Calculated properties

Formula & Space group & Case & experimental value & Functional & Volume [Å³/atom] \\
\hline
tetragonal zinc oxide (ZnO) & P4$_2$/mnm & - & ZnO (P63mc): volume 11.90 Å³/atom (293 K, diffraction) & MACE-MPA-0+D3(BJ) (machine-learned potential) & 13 \\
Mn2CoNi & Pmmm & +1.5% biaxial strain in the (100) plane & - & MEAM (force field) & 12 \\
ScB2As3 & P-3m1 & - & - & PBE+D3(BJ) & 16 \\
tetragonal Pt$_6$AgZn & P4/mmm & -1% uniaxial strain along [100] & - & PET-OMAD-S (machine-learned potential) & 15 \\
trigonal Pt$_2$NiCuAl$_5$ & P3m1 & at 4.5 GPa & - & PET-MAD-S 1.6 (machine-learned potential) & 16 \\
rhombohedral PbCdSe$_2$ & R$\bar{3}$m & - & - & DFT (PBE) & 27 \\
α-magnesium antimonide & - & - & volume 26.18 Å³/atom (diffraction) & DFT (r2SCAN) & 26 \\
tetragonal Sr$_2$PbSnO$_6$ & P4/mmm & - & - & DFT (PBE) & 15 \\